First-principles data

* cubic intermetallic Be₄FeSn (space group F4̄3m): PET-OMat-S (machine-learned potential) K0 149 GPa
* tetragonal PbPtN (lead platinum nitride) (space group P4₂/mmc): AM05 (remark: doubtful: it includes the strain energy of another functional's geometry) formation enthalpy 0.38 eV/atom
* FeAlSn (space group I4mm), on the lattice of FeAlGe: MS1 total magnetic moment per atom 0.33 μ_B/atom
* cubic KBaSrO₆At (space group F4̄3m): GGA-PBEsol electron effective mass 0.50 m_e
* monoclinic In₃GaAl₂As₆ (indium gallium aluminum arsenide) (space group Cm), +1.2% (001) biaxial strain: GGA-PBEsol volume per atom 25.7 Å^3/atom
* tetragonal intermetallic ZrPt₂In (space group P4/mmm): HSE D(E) averaged from about 0.4 eV below to about 0.4 eV above EF 0.518 states/eV per atom
* trigonal ordered NbSe₀.₇₅S₁.₂₅ (space group P3m1): rVV10 K0 44 GPa
* orthorhombic In₂Al₂NSb₃ (space group Pmm2): WC (remark: doubtful: it includes the strain energy of another functional's geometry) formation enthalpy -0.14 eV/atom
* monoclinic Ge₂Bi₂Te₅ (space group Cm): GGA-PBEsol formation enthalpy -0.10 eV/atom [experiment: Ge2Bi2Te5 (P-3m1): formation enthalpy = -210 kJ/mol (powder, 298 K, EMF of concentration cells)]
* rhombohedral PbZrN₂ (lead zirconium nitride) (space group R3̄m): GGA-PBEsol volume per atom 14.5 Å^3/atom
* orthorhombic intermetallic Mo₂IrCo₅ (space group Amm2), under +2.25% shear between [010] and [100]: GGA-PBEsol total magnetic moment per atom 0.19 μ_B/atom
* orthorhombic Cd₄OS₃ (space group Pmn2₁), ε_[100] = +1.5%, uniaxial: GGA-PBEsol theoretical band gap 0.66 eV
* rhombohedral Zr₂WTi₂C₅ (zirconium tungsten titanium carbide) (space group R3̄m), under 12 GPa pressure: GGA-PBEsol volume per atom 10.6 Å^3/atom
* rhombohedral MgSc₂S₄ (magnesium scandium sulfide) (space group R3̄m): HSE06+D3(BJ) theoretical smallest direct gap 3.281 eV, hole conductivity effective mass (directional harmonic mean) 1.376 m_e [experiment: MgSc2S4 (Fd-3m): band gap = 3.0 eV (powder, 300 K, optical)]
* MnPt3Ni4 (space group P4/mmm), +0.5% biaxial strain in the (001) plane: LDA (remark: not the ground state) D(E) averaged from about 0.2 eV below to about 0.2 eV above EF 1.667 states/eV per atom, spin polarisation in the vicinity of the Fermi level -6.20 %, maximum local spin moment 2.688 μB
* tetragonal ordered HfGe₀.₅Si₀.₅O₄ (space group I4̄): SevenNet-0 (machine-learned potential) frequency of the lowest Γ-point optical mode (negative values denote imaginary frequencies) 119.3 cm-1
* monoclinic ordered Cd₀.₅Hg₀.₂₅Zn₀.₂₅S (space group Pm), -1.5% (001) biaxial strain: GLLB-SC theoretical band gap 1.78 eV
* C40 TaSi2 (space group P6422), +1% uniaxial strain along [11-20]: AM05 D(E) averaged from about 0.2 eV below to about 0.2 eV above EF 0.362 states/eV per atom, energy difference ΔE with respect to the unstrained lattice 1.600 meV per atom, longitudinal stress in uniaxial tension (+) or compression (−) 3.667 GPa
* monoclinic intermetallic PdAgCu₃ (space group C2/c): r²SCAN D(E) averaged from about 0.2 eV below to about 0.2 eV above EF 0.289 states/eV per atom
* tetragonal ordered LaSe₀.₈S₀.₂ (space group I4/mmm): HSE (remark: doubtful: it includes the strain energy of another functional's geometry) formation enthalpy -2.22 eV/atom
* orthorhombic CTe₂ (space group Pbcn), under 1.5 GPa pressure: r2SCAN+D3(BJ) frequency of the lowest Γ-point optical mode (negative values denote imaginary frequencies) 14.89 cm-1
* hexagonal intermetallic Ni₂AuCuIn₂ (space group P6̄m2): HSE (remark: without LO-TO splitting) highest Γ-point phonon frequency 215 cm-1
* hexagonal intermetallic BaIrGa₂ (space group P6₃/mmc): BEEF-vdW (remark: doubtful: it includes the strain energy of another functional's geometry) energy per atom referenced to the Cmcm structure 19.36 meV per atom
* Nb8Re (space group I4/mmm): GGA-PBEsol K0 200 GPa
* V3Fe4 (space group I4/mmm): MACE-MPA-0 (machine-learned potential) (remark: without LO-TO splitting) highest Γ-point phonon frequency 262 cm-1
* GdOH (space group R-3m): WC maximum local spin moment 6.885 μB
* orthorhombic Li₆TaBiO₈ (lithium tantalum bismuth oxide) (space group Fmm2), ε_[010] = -3%, uniaxial: r²SCAN (remark: doubtful) hole conductivity effective mass (directional harmonic mean) 2.601 m_e
* rhombohedral ordered GaP₀.₂As₀.₈ (space group R3̄m): PET-OMAD-S (machine-learned potential) volume per atom 18.2 Å^3/atom
* tetragonal Cs₃TiF₆ (cesium titanium fluoride) (space group I4/mmm): SevenNet-l3i5+D3(BJ) (machine-learned potential) formation enthalpy -3.07 eV/atom
* orthorhombic Na₂CdSiSeS₃ (space group Cmc2₁): r²SCAN volume per atom 21.7 Å^3/atom
* triclinic AgHg₂InSe₂S₂ (space group P1): PET-OMat-S (machine-learned potential) VRH shear modulus G 15.28 GPa, Young's modulus (Voigt–Reuss–Hill average) 41.24 GPa, highest zone-center phonon frequency of the computed cell 275.4 cm-1, ΔE relative to the Fmm2 configuration -0.343 meV per atom, Voigt-Reuss-Hill Poisson ratio ν_VRH 0.350, longitudinal wave velocity of the polycrystalline aggregate 3.243 km s⁻¹
* orthorhombic Sn₂Te (tin telluride) (space group Cmcm): r2SCAN+rVV10 formation enthalpy -0.05 eV/atom